DFT results

Within MACE-MPA-0 (machine-learned potential), chalcopyrite copper aluminum diselenide in No. 122 is found to have a volume of 22.3 Å³/atom. Experiment gives CuAlSe2 (I-42d) a volume of 21.54 Å³/atom (diffraction). Within EAM (force field), Ti₂Co₃Al₃ in No. 160 is found to have a volume of 14.9 Å³/atom. Within DFT-PBEsol, SnGe₂Se₃ in No. 8 is found to have a volume of 23.5 Å³/atom. Within DFT-PBE, Li2PdO2 in Immm is found to have a volume of 10.6 Å³/atom. When Li2PdO2 (Immm) is measured, the volume is 10.41 Å³/atom (diffraction). WSeTe in No. 6 was studied in PBE+D3(BJ), where its volume equals 22.1 Å³/atom. Within DFT-PBEsol, Na₅ReO₆ in No. 12 is found to have a volume of 12.0 Å³/atom. As measured, Na5ReO6 (C2/m) has a volume of 10.83 Å³/atom (diffraction). CrFe₂ in No. 164 was studied in MEAM (force field), where its volume equals 11.8 Å³/atom. Within DFT-PBEsol, Pt₂GeSi in No. 11 is found to have a volume of 15.6 Å³/atom.